Computed values

LiV3O8 [P21/m] | r2SCAN+D3(BJ)-ATM | computed widest gap near the Fermi level 1.888 eV | computed gap between filled and empty levels 1.888 eV
ZnBr2, neutral Zn vacancy in a sheet, 36-atom cell | HISS (remark: doubtful) | computed widest gap near the Fermi level 2.429 eV
Al2Ga3N4P [No. 8], Mg_Al (site 1 of 2), 1 of 6 replaced | DFT-HSE06 (remark: doubtful) | computed widest gap near the Fermi level 0.867 eV | net spin moment of the cell 0.000 μB | largest spin moment on one atom 0.000 μB
Te4O9 [R-3], Ag substituting for Te (6-fold site), 1 in 8 | MS2 (remark: doubtful: the moment doesn't fit the electron count, so bands are partly filled on this k-mesh) | computed widest gap near the Fermi level 1.522 eV | computed gap between filled and empty levels 0.000 eV
Ga2S2Te [No. 109], Rh_Ga, 1 of 16 replaced | HISS | computed widest gap near the Fermi level 2.084 eV | computed gap between filled and empty levels 2.084 eV
HgTe3Zn2 [No. 9], As_Te (site 2 of 3), doped with 16.7% arsenic | DFT-HSE06 | computed widest gap near the Fermi level 1.308 eV | computed gap between filled and empty levels 0.000 eV
Cd6S2Se3Te [Cm] | DFT-r2SCAN | computed widest gap near the Fermi level 0.815 eV | computed gap between filled and empty levels 0.815 eV
O7Sc2V2 [No. 12], S_O (2-fold site), doped with 7.14% sulfur | PBEsol+U (remark: doubtful) | computed widest gap near the Fermi level 0.612 eV
post-perovskite magnesium metagermanate [No. 63], Ru_Ge, 1 of 6 replaced | r2SCAN+rVV10 (remark: doubtful) | computed widest gap near the Fermi level 1.398 eV; vs lab value: undoped MgGeO3 (Pbca): optical gap = 5.68 eV (polycrystal, 295 K, diffuse reflectance)
N3Sr3V [No. 63], Va_Sr^0 (site 2 of 2), supercell size: 28 atoms | DD-RSH-CAM (remark: doubtful) | computed widest gap near the Fermi level 0.868 eV
BC4CsN4 [No. 15] | DFT-r2SCAN | computed widest gap near the Fermi level 6.754 eV | computed gap between filled and empty levels 6.754 eV
cation-ordered rock-salt lithium orthoniobate, Zn_Nb, 1 of 4 replaced | optPBE-vdW | computed widest gap near the Fermi level 3.325 eV | computed gap between filled and empty levels 0.000 eV
Ge2Na2S6Zn [No. 9], Li_Na (6-fold site), 1 of 8 replaced | BEEF-vdW | computed widest gap near the Fermi level 2.477 eV | computed gap between filled and empty levels 2.477 eV; vs lab value: undoped Ge2Na2S6Zn (Cc): band gap = 3.25 eV
sodium hexatitanate (Na2Ti6O13) [No. 12], Va_O^0 (site 1 of 7), supercell size: 42 atoms | DD-PBE0 | computed widest gap near the Fermi level 3.162 eV | computed gap between filled and empty levels 1.613 eV | net spin moment of the cell 2 μB | largest spin moment on one atom 0.611 μB; vs lab value: undoped Na2Ti6O13 (C2/m): band gap = 3.5 eV (powder)
C2LaLiO6 [No. 15] | M06-SX | computed widest gap near the Fermi level 7.785 eV | computed gap between filled and empty levels 7.785 eV
Hf2O8SiTi [No. 119], In_Si, 1 of 4 replaced | HSEsol | computed widest gap near the Fermi level 5.219 eV | computed gap between filled and empty levels 0.000 eV | net spin moment of the cell 1 μB | largest spin moment on one atom 0.118 μB
S6Sb3Sc [No. 11] | r2SCAN+D3(BJ) | computed widest gap near the Fermi level 0.989 eV | computed gap between filled and empty levels 0.989 eV
Ga4In2P5Sb [No. 8], Sn_Ga (site 4 of 4), 1 of 12 replaced | WC | computed widest gap near the Fermi level 0.282 eV | computed gap between filled and empty levels 0.000 eV
KAuH3 [I4/mmm], Zn substituting for Au (4-fold site), 1 in 8 | DFT-r2SCAN (remark: doubtful) | computed widest gap near the Fermi level 1.506 eV
CsLiO4Se [No. 216], Va_Se^0, supercell size: 56 atoms | CAM-B3LYP (remark: doubtful: the cell's symmetry or starting geometry may have kept it from a lower structure) | computed widest gap near the Fermi level 6.455 eV | computed gap between filled and empty levels 6.455 eV | net spin moment of the cell 6 μB | largest spin moment on one atom 1.289 μB
BaScTe3 [P-1], Y substituting for Sc, 1 in 6 | DFT-r2SCAN | computed widest gap near the Fermi level 1.186 eV | computed gap between filled and empty levels 1.186 eV
MgCd3Se2Te2 [P3m1], As substituting for Se (site 1 of 4), 1 in 12 | DFT-r2SCAN | computed widest gap near the Fermi level 0.934 eV | computed gap between filled and empty levels 0.000 eV
stannite Cu2HgSiTe4 [I-42m], As substituting for Te, 1 in 16 | DFT-r2SCAN | computed widest gap near the Fermi level 0.306 eV | computed gap between filled and empty levels 0.000 eV
ordered Mg0.4Cd0.2Zn0.4O [No. 166] | r2SCAN+D3(BJ) | computed widest gap near the Fermi level 2.212 eV | computed gap between filled and empty levels 2.212 eV
Ag2CdSSe3Si [No. 8], Sb_Cd, 1 of 4 replaced | TASK (remark: doubtful) | computed widest gap near the Fermi level 0.663 eV
AlGa5InSb7 [No. 8], dopants far apart | r2SCAN+D3(BJ) | computed widest gap near the Fermi level 0.525 eV | computed gap between filled and empty levels 0.525 eV
HfPt2S8Sn [No. 1], S_Pt^0 (site 2 of 2), supercell size: 24 atoms | HSE06+D3(BJ) | computed widest gap near the Fermi level 1.478 eV | computed gap between filled and empty levels 1.478 eV
MgNb2S4 [Pnnm], neutral Nb-on-Mg antisite, 28-atom cell | r2SCAN0 (remark: doubtful: a missing or small moment may come from starting with too little spin, or none) | computed widest gap near the Fermi level 1.379 eV | computed gap between filled and empty levels 1.379 eV | net spin moment of the cell 1 μB | largest spin moment on one atom 0.656 μB
fergusonite yttrium niobate [No. 15], Pd_Nb, 1 of 8 replaced | DFT-HSE06 | computed widest gap near the Fermi level 1.552 eV | computed gap between filled and empty levels 1.446 eV | net spin moment of the cell 1 μB | largest spin moment on one atom 0.324 μB; vs lab value: undoped YNbO4 (C2/c): band gap = 4.1 eV
silicon pyrophosphate (SiP2O7) [No. 14], Bi_Si, 1 of 4 replaced | BLYP | computed widest gap near the Fermi level 3.692 eV | computed gap between filled and empty levels 0.000 eV
Mg3Cd3Zn2O8 [Amm2] | DFT-HSE06 | computed widest gap near the Fermi level 1.998 eV | computed gap between filled and empty levels 1.998 eV
α-MoO3 [Pnma] | SCAN+rVV10 | computed widest gap near the Fermi level 2.304 eV | computed gap between filled and empty levels 2.304 eV; vs lab value: band gap = 3.0 eV (orthorhombic layered)